formula & symmetry & theory & atomic volume [Å³ per atom] & experiment \\
\hline
orthorhombic ordered Ge$_{0.5}$Si$_{0.5}$O$_2$ & Cmmm & DFT-PBEsol & 8.6 & - \\
rhombohedral TiTa$_2$NbC$_4$ & R3m & DFT-PBE & 11.0 & - \\
hexagonal ScAuSi & P$\bar{6}$2m & DFT-PBEsol & 16.9 & ScAuSi (P-6m2): volume = 17.42 Å³/atom (diffraction) \\
Heusler Ni2MnSn & Fm-3m & DFT-PBE & 13.9 & volume = 13.91 Å³/atom (diffraction) \\
orthorhombic CsPbBr$_3$ & Pnma & MACE-MPA-0 (machine-learned potential) & 40.8 & volume = 39.66 Å³/atom (293 K, diffraction) \\
Sn3Ge & P-4m2 & GFN1-xTB (tight binding) & 31.0 & - \\
trigonal Si$_3$Ge$_2$Sn & P3m1 & DFT-PBE & 23.9 & - \\
monoclinic ordered In$_{0.25}$Al$_{0.5}$Ga$_{0.25}$As$_{0.5}$Sb$_{0.5}$ & Pm & DFT-PBEsol & 27.1 & - \\
In2Ga & I4/mmm & DFT-PBEsol & 22.7 & - \\
Na3PSe4 & P-421c & PET-OMAD-S (machine-learned potential) & 23.7 & - \\
orthorhombic ordered Mg$_{0.625}$Zn$_{0.375}$ & Amm2 & DFT-r2SCAN & 18.5 & - \\
rhombohedral ordered ZnSe$_{0.5}$Te$_{0.5}$ & R3m & SevenNet-l3i5 (machine-learned potential) & 26.6 & - \\
Pd2SiGe & Pmc21 & DFT-PBEsol & 15.2 & - \\
H-LaBO$_3$ & - & CHGNet 0.3.0 (machine-learned potential) & 13.1 & volume = 12.86 Å³/atom (diffraction) \\
wurtzite InN & P63mc & DFT-r2SCAN & 15.6 & volume = 15.39 Å³/atom (diffraction) \\
Na2H6SeSO10 & P1 & MACE-MPA-0 (machine-learned potential) & 12.0 & - \\